We ran DFT-PBE on Zr₂CIn MAX phase and found that its N(E) within ~0.2 eV of EF is 0.288 states/eV per atom. We ran DFT-PBE on β-Ge₃N₄ ((0001) in-plane biaxial strain of +1%) and found that its strain-induced change in total energy is 3.044 meV atom⁻¹ and its average in-plane stress (tensile positive) is 3.789 GPa. We ran PBE+U on orthorhombic Sr₄IrNiO₈ (space group #65) and found that its calculated lowest unoccupied minus highest occupied band energy on the Brillouin-zone sampling grid (can exceed the band gap, 0 if smaller than 0.1 eV) is 0.31 eV. When perovskite BaSnO₃ (-1% strain applied along the [111] axis) is calculated with CHGNet 0.3.0 (machine-learned potential), the average volume per atom is 14.6 A^3/atom. Experimentally, unstrained BaSnO3 (Pm-3m) has a volume of 13.87 Å³/atom (diffraction). We ran MACE-MPA-0 (machine-learned potential) on tetragonal Fe₂Mn (space group #139) and found that its compression modulus is 97 GPa. When zinc-blende VN is calculated with LDA (VWN), the magnetic moment per atom is 0.00 μ_B/atom. When B2 TiRu is calculated with WC, the average volume per atom is 14.3 A^3/atom. In the lab, TiRu (Pm-3m) shows a volume of 14.42 Å³/atom (diffraction). When cubic HfTa₃C₄ (space group #221) (+3% (111) biaxial strain, out-of-plane dimension fixed) is calculated with DFT-PBE, the ⟨dNN⟩ is 2.302 Å, the smallest first-neighbour distance of hafnium is 2.302 Å and the longest Hf bond length in the first coordination shell is 2.302 Å. We ran DFT-PBEsol on a nanosheet of InGaSe₂ (remark: doubtful) and found that its E_vac − E_CBM is 4.22 eV. When rhombohedral TaTiC₂ (space group #166) (-1.2% strain applied along the [11̄00] axis) is calculated with DFT-PBE, the N(E) within ~0.2 eV of EF is 0.302 states/eV per atom, the average vF is 6.642 10⁵ m/s, the strain-induced change in total energy is 2.416 meV atom⁻¹ and the σ_uniaxial (tensile > 0) is -6.050 GPa. We ran HSE06@PBE on rhombohedral Ca₂SrP₂O₈ (space group #166) (+1.2% strain applied along the [0001] axis) and found that its calculated direct gap Eg,dir is 7.450 eV. When monoclinic HfZrTi₂Ir₄Si₄ (space group #6) is calculated with DFT-PBE, the N(E) within ~0.4 eV of EF is 0.602 states/eV per atom. We ran DFT-PBE on rhombohedral NaTaN₂ (space group #166) and found that its calculated band gap is 1.51 eV. When tetragonal LaAl₄ (space group #139) (at the lattice parameters of SrAl₄) is calculated with DFT (LDA), the N(E) within ~0.2 eV of EF is 0.512 states/eV per atom. When trigonal Te ((0001) in-plane biaxial strain of -2%) is calculated with PET-MAD-S 1.6+D3(BJ) (machine-learned potential), the frequency of the lowest Γ-point optical mode (negative values denote imaginary frequencies) is 82.91 1/cm. When monoclinic Fe₄Ir₂PtNi (space group #12) is calculated with DFT-PBE, the mass density is 13.80 g/cm³, the ⟨dNN⟩ is 2.597 Å, the unit-cell parameter a is 9.078 Å, the lattice parameter b is 5.303 Å, the c lattice constant is 4.536 Å and the lattice parameter β (conventional cell) is 108.3 °. We ran EAM (force field) on orthorhombic Ti₂PdAu (space group #25) (+1.5% strain applied along the [001] axis) and found that its strain-induced change in total energy is 1.016 meV atom⁻¹ and its σ_uniaxial (tensile > 0) is 1.248 GPa. We ran hybrid DFT (HSE06) on trigonal GeSi₂ (space group #156) and found that its calculated direct gap Eg,dir is 1.601 eV. We ran DFT-PBEsol on tetragonal LuNbS₄ (space group #119) and found that its heat of formation is -1.21 eV per atom. We ran DFT-PBE on tetragonal Ba₂AlTaO₆ (space group #123) (at the lattice parameters of Sr₂AlTaO₆) (remark: doubtful) and found that its electron effective mass is 0.41 m_0. We ran PET-OMat-S (machine-learned potential) on tetragonal RuCo₂Pd (space group #123) and found that its elastic stiffness c11 is 160.3 GPa, its elastic stiffness c12 is 212.0 GPa, its elastic stiffness c13 is 148.7 GPa, its elastic stiffness c33 is 165.2 GPa, its elastic stiffness c44 is 104.6 GPa and its highest phonon frequency at q = 0 for the cell used in the calculation is 219.8 1/cm. We ran PBE+D3(BJ) on ZrSnSe4 (space group P-3m1) (on the lattice of ZrSnS4) and found that its calculated band gap is 0.00 eV. We ran DFT (LDA) on monoclinic PdNi₃Sn₄ (space group #6) ((100) in-plane biaxial strain of +3%) and found that its average volume per atom is 16.9 A^3/atom. We ran DFT (LDA) on HfSi3C2Ge2 (space group P3m1) (remark: doubtful: it includes the strain energy of another functional's geometry) and found that its heat of formation is 0.07 eV per atom. When α-Ga₂O₃ (external pressure of 3 GPa) is calculated with DFT-PBEsol, the average volume per atom is 9.6 A^3/atom. Experiment gives Ga2O3 (C2/m) at ambient pressure a volume of 10.44 Å³/atom (273 K, diffraction). When θ-Al₂O₃ (space group #12) is calculated with r2SCAN+rVV10, the average volume per atom is 9.3 A^3/atom. Measurements on it find a volume of 9.37 Å³/atom (diffraction). When Pb4Bi2S5Te2 (space group R-3m) is calculated with hybrid DFT (HSE06), the calculated direct gap Eg,dir is 0.875 eV. When tetragonal HfTiN₂ (space group #123) (-0.8% strain applied along the [110] axis) is calculated with PET-OMat-S (machine-learned potential), the frequency of the lowest Γ-point optical mode (negative values denote imaginary frequencies) is 192.5 1/cm. When trigonal HfZr₂N₃ (space group #164) ((0001) in-plane biaxial strain of -2%) is calculated with DFT-PBEsol, the calculated band gap is 0.00 eV. When tetragonal Pd₅InAs (space group #123) is calculated with DFT-PBEsol, the N(E) within ~0.2 eV of EF is 0.150 states/eV per atom. We ran DFT-PBEsol on hexagonal TaP (space group #194) and found that its heat of formation is -0.98 eV per atom. When orthorhombic ScPb₂BiO₆ (space group #38) is calculated with hybrid DFT (HSE06), the calculated band gap is 0.64 eV.